DFT results

La3ZnCd2 in P4/mmm by HSE06 -> mean atomic volume 29.4 Å3/atom
LaLuTa2O8 in C2 by HSE06 -> mean atomic volume 12.8 Å3/atom
Mo3Ag in Immm by r2SCAN+SOC -> mean atomic volume 16.0 Å3/atom
HfCu in Pmma by HSE06 -> mean atomic volume 17.0 Å3/atom
KScS2 in P-3m1 by r2SCAN -> mean atomic volume 23.3 Å3/atom [expt.: KScS2 (R-3m): volume 22.76 Å³/atom (292 K, diffraction)]
MgZrRu4 in F-43m, +2% (001) biaxial strain by r2SCAN+D3(BJ)-ATM -> mean atomic volume 16.0 Å3/atom
BeTe in F-43m, under uniaxial strain of +1.5% in the [001] direction by TM -> mean atomic volume 22.1 Å3/atom
Ba4Au in Pm-3m by SG4 -> mean atomic volume 53.2 Å3/atom